Computed values

We ran r²SCAN+rVV10 on MnGeO2 (Cmc21) (+1% biaxial strain in the (010) plane) and found that its calculated Eg (direct) is 1.624 eV.

When C4H12Br6O4Ta2 (P-1) is calculated with rVV10, the average volume per atom is 14.6 Å³ per atom. As measured, it has a volume of 14.38 Å³/atom (100 K, diffraction).

When Pb2HgS2Te (Cm) is calculated with DFT-PBEsol (remark: doubtful), the static εr is 41.4.

When C24H56BiI9N4 (P-1) (-1.5% uniaxial strain along [010]) is calculated with DFT-HSE06, the calculated Eg (direct) is 2.921 eV, the hole effective mass (harmonic mean over directions) is 3.057 m₀ and the strain-induced change in total energy is 0.145 meV per atom. As measured, unstrained C24H56BiI9N4 (P-1) has an optical gap of 1.58 eV (absorption onset).

We ran SOGGA on Cd2Sn2PSb3 (C2) (+2.4% biaxial strain in the (001) plane) and found that its average volume per atom is 32.0 Å³ per atom.

We ran DFT-HSE06 on Li3Cu3P2S8 (P1) and found that its calculated bandgap is 3.06 eV.

When CH5NO2 (Pc) (at 4 GPa) is calculated with HSE06+D3, the longest C bond length in the first coordination shell is 1.101 Å and the (V − V0)/V0 is -14.84 %.

When CdHgZn2S4 (Pm) is calculated with DFT-PBEsol, the ⟨dNN⟩ (S site, 4-fold coordination) is 2.431 Å.

We ran DFT-PBEsol on Sc2VAsO8 (Amm2) (+2.25% biaxial strain in the (001) plane, other dimensions held) and found that its strong-absorption onset (α = 10 μm⁻¹) is 3.673 eV, its reflectance at 589 nm is 14.75 %, its index of refraction at 589 nm is 2.247, its optical extinction coefficient at a wavelength of 589 nm is 0.000, its index of refraction at 193 nm is 2.030 and its optical extinction coefficient at a wavelength of 193 nm is 1.247.

We ran PBEsol+U on EuPt4Ag (F-43m) (remark: not the ground state) and found that its net magnetic moment μ is 1.16 Bohr magnetons per atom.

We ran SevenNet-l3i5 (machine-learned potential) on Ca3PbH2 (Cmcm) and found that its GH is 18.20 GPa, its aggregate Young's modulus Y (VRH) is 46.22 GPa, its VRH Poisson's ratio is 0.270, its longitudinal wave velocity of the polycrystalline aggregate is 3.803 km s⁻¹, its transverse wave speed cT in a polycrystalline solid is 2.135 km s⁻¹ and its Debye temperature from elastic constants is 249.3 K.

When SrSn2Te3 (Immm) is calculated with DFT-PBEsol, the hole effective mass (harmonic mean over directions) is 0.124 m₀, the GH is 22.25 GPa, the aggregate Young's modulus Y (VRH) is 56.82 GPa, the VRH Poisson's ratio is 0.277 and the longitudinal wave velocity of the polycrystalline aggregate is 3.491 km s⁻¹.

We ran PET-MAD-S 1.6 (machine-learned potential) on LaRu2GeSi (I4mm) and found that its minimum optical phonon frequency ω_min at the Γ point (imaginary modes negative) is 91.34 cm^-1.

When UCu2Si2 (P4/nmm) (+3% biaxial strain in the (100) plane, other dimensions held) is calculated with DFT-r2SCAN, the DOS within ~0.2 eV of EF is 0.693 states/eV per atom, the spin polarization near EF is 53.09 % and the maximum local spin moment is 2.425 μ_B. In experiments on unstrained UCu2Si2 (I4/mmm), the ordered moment is 2 μB (for U, neutron powder diffraction).

We ran PET-MAD-S 1.6 (machine-learned potential) on Ti2V2C3 (C2/m) (-0.75% biaxial strain in the (001) plane) and found that its strain-induced change in total energy is 1.399 meV per atom and its average in-plane normal stress (+ tensile, − compressive) is -2.939 GPa.

We ran MVS on Sb4S3Se2Te (P3m1) and found that its calculated bandgap is 0.72 eV.

We ran DFT-r2SCAN on MnCoBi3 (Cmmm) (on the lattice of MnRhBi3) and found that its avg. NN distance rNN is 2.722 Å and its ⟨dNN⟩ (Co site, 9-fold coordination) is 2.748 Å.

We ran HSE06+D3 on MgAl2GeO6 (P-3m1) (-0.8% biaxial strain in the (0001) plane) and found that its (0001) out-of-plane strain is 0.700 %.

When Li2TlAsS4 (I-42m) is calculated with HSE06+BSE, the binding energy of the first direct exciton is 0.350 eV.

When Ag5Cu3 (P2/m) (+1.6% biaxial strain in the (001) plane, other dimensions held) is calculated with HISS, the DOS within ~0.2 eV of EF is 0.247 states/eV per atom.

When C16H4I4P4 (P-1) (at 1.5 GPa) is calculated with rVV10, the hole effective mass (harmonic mean over directions) is 1.179 m₀.

We ran HSE06+D3(BJ) on HgVS2 (Pmc21) (spins alternating (100) planes) and found that its net magnetic moment μ is 0.00 Bohr magnetons per atom.

We ran DFT-HSE06 on RbKNaSb (P-6m2) and found that its calculated Eg (direct) is 0.864 eV.

We ran HSE06+D3 on C10H8I2N2Pt (C2/c) (at 1 GPa) and found that its longest C bond length in the first coordination shell is 1.454 Å and its (V − V0)/V0 is -7.126 %.